Compound  Space group  Case  Functional  Remark  Result  experiment
Sn3Ge2SiN8  R3m  +1% uniaxial strain along [1-100]  GLLB-SC  -  calculated band gap 1.75 eV  -
Pt-Pd-Fe compound PtPd3Fe4  I4/mmm, No. 139  ferromagnetic (100) planes stacked antiferromagnetically  DFT-r2SCAN  -  density of states within about 0.4 eV of the Fermi level 0.999 states/eV per atom; largest spin moment on one atom 2.978 μB  -
yttrium aluminum oxide YAlO3  Pnma, No. 62  under biaxial strain of +1% in the (100) plane  LMBJ  -  calculated band gap 6.74 eV  -
Zn4O3S  I-42m, No. 121  uniaxial strain ε = +0.8% along [110]  DFT-r2SCAN  -  volume 13.5 Å³/atom  -
L10 PtFe  P4/mmm, No. 123  -  DFT (LDA)  not the ground state  density of states within about 0.4 eV of the Fermi level 1.272 states/eV per atom; largest spin moment on one atom 2.641 μB  ordered moment = 2.8 μB (for Fe, by neutron diffraction, on a bulk sample)
Cd2Zn4STe2Se3  Cm, No. 8  -3% equibiaxial strain in (001), other strain components zero  DFT-HSE06  doubtful: two programs disagree under PBEsol  energy relative to the unstrained cell 21.91 meV/atom  -
InB2N2As  Fmm2, No. 42  -  DFT-HSE06  -  calculated band gap 0.53 eV  -
MnS2  P63mc  spins up-down-up-down  r2SCAN+rVV10  -  largest spin moment on one atom 3.163 μB; energy relative to the parallel start 2.209 meV per Mn atom  MnS2 (Pa-3): ordered moment = 5 μB (for Mn, 4.2 K)
Sc4Hf2TlIn  P4/mmm  +1.5% biaxial strain in the (001) plane  TM  -  calculated band gap 0.00 eV  -
GeTiSe3  R-3, No. 148  -  DFT (LDA)  doubtful: it includes the strain energy of another functional's geometry  energy of formation -0.69 eV/atom  -
BaVSSe2  Amm2, No. 38  spin-restricted  DFT-PBEsol  doubtful: the average over energy may be far from the value at the Fermi level itself, and can even change the other way  density of states within about 0.2 eV of the Fermi level 0.891 states/eV per atom  -
strontium magnesium telluride SrMg5Te6  C2/m, No. 12  -  DFT-r2SCAN  -  mean distance from the Mg site to its 6 nearest neighbours 3.013 Å  -
SnGe2SSe2  Imm2, No. 44  -  DFT-r2SCAN  -  energy of formation -0.23 eV/atom  -
La4SbSe2S  Fmmm, No. 69  -  vdW-DF-cx  -  density of states within about 0.4 eV of the Fermi level 0.557 states/eV per atom  -
Ti-In-Al compound Ti2InAl  P4/mmm, No. 123  -  r2SCAN+SOC  -  energy of formation -0.36 eV/atom  -
C7H13ClN2O5  P21/c  +3.6% shear strain between [001] and [010]  DFT (LDA)  doubtful: the cell may not be fully relaxed  calculated band gap 4.10 eV  -